Formula, Symmetry, Theory, net magnetization [μB/atom], experiment
cubic double perovskite Sr2CrReO6, -, DFT-r2SCAN, 0.10, "Sr2CrReO6 (Fm-3m): saturation moment per atom 0.129 μB (film, magnetometry)"
rock-salt RbF, -, PBE0, 0.00, -
Mg2CoPd5B2, No. 127, DFT-r2SCAN, 0.00, -
Mn4CoIrGa2, Pmn21, DFT-r2SCAN, 0.00, -
Rb2Au6Pb, No. 164, DFT-r2SCAN, 0.00, -
Cu2HfS2Cl2, P-3m1, r2SCAN+rVV10, 0.00, -
Sr3PCl3, Pm-3m, r2SCAN+rVV10, 0.00, -
ordered Mg0.5Zn0.5P2, No. 7, r2SCANh, 0.00, -